DFT results

Q: What does PET-OMat-S (machine-learned potential) give for CuN₂NaV in P-4m2?
A: The bulk modulus is 78 GPa.

Task: estimate the AM05 result for PdNi in P-6m2 (+1.5% biaxial strain in the (10-10) plane).
Answer: volume 12.9 Å^3/atom

Task: estimate the DFT (PBEsol) result for cubic BaTiO3 in Pm-3m (-1.2% uniaxial strain along [110]) (remark: doubtful: the result may have an error that comes from the set-up or the analysis).
Answer: conduction-band effective mass 0.57 m₀
Experimentally, unstrained BaTiO3 (P4mm) has an electron mass of 6.5 m_e.

Q: What does PET-OMAD-S (machine-learned potential) give for 2H-zinc sulfide?
A: The volume is 19.2 Å^3/atom.
As measured, it has a volume of 19.81 Å³/atom (diffraction).

Q: What does r2SCAN meta-GGA give for Na₄O₃Sn in Cc ((100) in-plane biaxial strain of -2.4%)?
A: The conduction-band effective mass is 1.42 m₀.

Q: What does DFT (PBEsol) give for CdHgMg₂Te₄ in Cm ((001) in-plane biaxial strain of +1.5%)?
A: The cell length a is 15.42 Å, the b-axis lattice constant is 4.664 Å, the lattice constant c is 7.783 Å, the volumetric mass density is 5.277 g/cm^3, the mean NN distance is 2.803 Å and the shortest center-to-vertex distance in the Te coordination polyhedron is 2.793 Å.

Task: estimate the DFT (PBEsol) result for MgGeN₂ (magnesium germanium nitride) in I-42d.
Answer: minimum optical phonon frequency ω_min at the Γ point (imaginary modes negative) 249.4 1/cm, orientationally averaged electronic relative permittivity εr,∞ 5.098, orientationally averaged refractive index in the long-wavelength limit 2.258 and Δn (ne − no) 0.091

Task: estimate the AM05 result for ordered ZnS₀.₅Se₀.₅ in P3m1 (under uniaxial strain of +1.5% in the [11-20] direction).
Answer: volume 21.1 Å^3/atom